LaCoO3 (R-3c) / PBEsol / formation enthalpy: -2.37 eV per atom; vs measured: formation enthalpy -1232 kJ/mol (powder, 298.15 K, acid solution calorimetry)
CaCr2In4 (I4/mmm) / r2SCAN (remark: not the ground state) / mass per unit volume: 6.369 g/cm3 / average nearest-neighbor distance: 2.956 Å / lattice constant a: 7.319 Å / c-axis lattice parameter: 5.872 Å / average of the 10 shortest interatomic distances from the Cr site: 3.003 Å
Ga7P5As2 (I-4m2), same cell size and shape as In7P5As2 / HSE06 / calculated smallest valence-to-conduction band gap at the same k-point: 0.335 eV
FeGa4 (P4/mmm) / MS1 / net spin moment: 0.39 μB/atom
C10H6Cl2N2S2 (P-1), at p = 1 GPa / r2SCAN+D3(BJ) / longest N bond length in the first coordination shell: 1.374 Å
Cu2GeS3 (Imm2) / r2SCAN / calculated band gap: 0.00 eV; vs measured: Cu2GeS3 (Cc): band gap 1.65 eV (powder, 295 K, quantum-efficiency edge)
In2PdHg2Cl8 (C2/m) / rVV10 / formation enthalpy: -0.84 eV per atom
Ta5Mn4Ni (P4/mmm), (001) plane strained biaxially by +3% / r2SCAN+SOC (remark: doubtful) / DOS near E_F (about ±0.2 eV): 0.584 states/eV per atom
Rb2VBr5 (I4mm), under uniaxial strain of -2.4% in the [001] direction, other dimensions fixed / HSE06 / net spin moment: 0.25 μB/atom
MnCu3Fe6Al6 (C2), (010) plane strained biaxially by +1% / PBEsol / longest Cu bond length in the first coordination shell: 3.039 Å / lattice strain Δd/d_0 of the (010) planes: -0.462 %
MgPbSnSe3 (P3m1), same cell size and shape as MgPbSnS3 / MACE-MPA-0 (machine-learned potential) / bulk modulus K: 81 GPa
CSi4 (Imm2), (001) plane strained biaxially by +4.5% / r2SCAN / mean in-plane stress (negative in compression): 9.432 GPa
C12H8AgN5O3 (C2) / rMS-RPBEl (remark: doubtful: it includes the strain energy of another functional's geometry) / formation enthalpy: 0.08 eV per atom
Au6Ga (R-3) / PET-MAD-S 1.6 (machine-learned potential) / formation enthalpy: 0.00 eV per atom
Cd3MgS2Se2 (Cmmm), under uniaxial strain of +1% in the [010] direction, other dimensions fixed / SOGGA11 / ΔE vs. the undeformed cell: 0.513 meV per atom / stress along the uniaxial loading direction (positive for tension): 1.356 GPa
Ru2Co2Ag (I4mm) / rVV10 / DOS near E_F (about ±0.2 eV): 1.289 states/eV per atom / spin polarization P close to the Fermi level: 5.30 % / largest on-site spin moment: 0.700 Bohr magnetons
SrLaAlO4 (I4mm) / DSH / calculated smallest valence-to-conduction band gap at the same k-point: 6.080 eV
MnFePdNi (Pmmm) / PBEsol / mass per unit volume: 9.410 g/cm3 / average nearest-neighbor distance: 2.576 Å / lattice constant a: 3.637 Å / unit-cell edge length b: 3.649 Å / c-axis lattice parameter: 3.669 Å / average of the 12 shortest interatomic distances from the Pd site: 2.582 Å
LaGd2SnO (P4/mmm) / WC (remark: not the ground state) / net spin moment: 2.85 μB/atom
CaAuAl4Ge2 (R-3m) / OFR2 (remark: doubtful: it includes the strain energy of another functional's geometry) / formation enthalpy: -0.46 eV per atom
L12 VCo3 / PET-MAD-S 1.6 (machine-learned potential) / mean atomic volume: 10.5 A^3/atom; vs measured: VCo3 (P6/mmm): volume 11.21 Å³/atom (diffraction)
GeSi5 (C222) / PBE0 / calculated smallest valence-to-conduction band gap at the same k-point: 1.793 eV
Ti6N6TeS2 (P-31m) / PET-MAD-S 1.6 (machine-learned potential) / lowest Γ-point phonon frequency excluding acoustic modes (imaginary reported as negative): -127.5 1/cm
PtNi3 (I4/mmm), moments aligned ferromagnetically / r2SCAN / formation enthalpy: -0.09 eV per atom
C4H9PO4Se (Pc) / rVV10 / calculated smallest valence-to-conduction band gap at the same k-point: 3.415 eV
PtCuPO2 (Cmc2_1) / MACE-MPA-0 (machine-learned potential) / bulk modulus K: 64 GPa
In5GaP6 (P3m1), (0001) plane strained biaxially by +2% / r2SCAN / lattice constant a: 4.194 Å / c-axis lattice parameter: 20.14 Å / mass per unit volume: 4.492 g/cm3 / average nearest-neighbor distance: 2.529 Å / minimum first-shell coordination distance d_min of P: 2.378 Å / longest P bond length in the first coordination shell: 2.574 Å
Sr3Cu2Fe2O5Se2 (I4/mmm) / r2SCAN / mean atomic volume: 15.2 A^3/atom
sodium trichlorostannate (NaSnCl3) (Pm), same cell size and shape as CuSnCl3 / SCAN / calculated smallest valence-to-conduction band gap at the same k-point: 3.558 eV
NaBaAgGeS4 (I-4), on the lattice of NaBaAgSnS4 / HSE06 / calculated band gap: 2.63 eV
Pd12AuPb3 (P4/mmm) / HSE06 (remark: doubtful: it includes the strain energy of another functional's geometry) / formation enthalpy: -0.38 eV per atom
TiSn3SSe7 (Pm), (001) plane strained biaxially by -2.4% / r2SCAN+D3(BJ) / longest Ti bond length in the first coordination shell: 2.637 Å / lattice strain Δd/d_0 of the (001) planes: 2.319 %